Computed values

With GGA-PBEsol, we obtain for a neutral Sb-on-Se antisite (next to 3 In and 3 Sb) in a sheet of InSbSe3 (35-atom cell) a theoretical largest gap near E_F of 0.699 eV and a theoretical gap between the highest occupied and lowest unoccupied levels of 0.000 eV.

Calculations on a neutral missing oxygen atom (VO) (site 4 of 4) in Zn₂MgO₃ in #25 (periodic cell with 24 atoms) with GGA-PBEsol yield a theoretical largest gap near E_F of 1.029 eV and a theoretical gap between the highest occupied and lowest unoccupied levels of 1.029 eV. Experimentally, Zn2MgO3 (alloy, P63mc) has a band gap of 3.99 eV (film, optical transmission).

With PBE+rVV10L, we obtain for GeSb₂S₂Te₂ in #160 a theoretical largest gap near E_F of 0.576 eV and a theoretical gap between the highest occupied and lowest unoccupied levels of 0.576 eV.

Calculations on Cd3Hg3S2Se4 in P3m1 with HSE yield a theoretical largest gap near E_F of 0.496 eV and a theoretical gap between the highest occupied and lowest unoccupied levels of 0.496 eV.

Calculations on sinoite (Si₂N₂O) with BLYP yield a theoretical largest gap near E_F of 5.239 eV and a theoretical gap between the highest occupied and lowest unoccupied levels of 5.239 eV.

Calculations on a neutral Cd-on-Pb antisite (site 1 of 4) in Pb4CdSTe4 in Cm (30-atom cell) with HSE06@PBE yield a theoretical largest gap near E_F of 0.890 eV and a theoretical gap between the highest occupied and lowest unoccupied levels of 0.890 eV.

With HSE, we obtain for a neutral missing titanium atom (VTi) (site 1 of 2) in LiSbTi₂S₆ in #146 (periodic cell with 30 atoms) (remark: doubtful: the moment doesn't fit the electron count, so bands are partly filled on this k-mesh) a theoretical largest gap near E_F of 0.264 eV, a theoretical gap between the highest occupied and lowest unoccupied levels of 0.000 eV, a total magnetic moment per cell of 0.991 μ_B and a maximum atom-resolved spin moment of 0.158 μ_B.

Calculations on chlorine substituting for iodine (ClI) (2-fold site) in a sheet of TeI (site fraction 1/16) with PBE+D3(BJ) yield a theoretical largest gap near E_F of 0.761 eV and a theoretical gap between the highest occupied and lowest unoccupied levels of 0.761 eV.